Zn₂MgS₃ (#156) | PBEsol | ΔEf -1.00 eV atom⁻¹
gallium(II) telluride, 2D sheet | PBE+D4 | ΔEf -0.21 eV atom⁻¹
CdZnTiSe4 (I-4) | PET-OMAD-S (machine-learned potential) | ΔEf -0.68 eV atom⁻¹
Zr₂InGaN₄ (#65) | PET-OMat-S (machine-learned potential) | ΔEf -0.69 eV atom⁻¹
TaSi5C6 (P3m1) | MACE-MPA-0 (machine-learned potential) | ΔEf -0.16 eV atom⁻¹
VTaN (#129) | PBEsol | ΔEf -1.01 eV atom⁻¹
AlPt₃ (#221) | PBEsol | ΔEf -0.70 eV atom⁻¹; vs measured: AlPt3 (P4/mbm): formation enthalpy -280 kJ/mol (quoted from the de Boer 1988 and Pretorius 1991 compilations)
InBNSb (Pmm2) | PET-MAD-S 1.6 (machine-learned potential) | ΔEf -0.01 eV atom⁻¹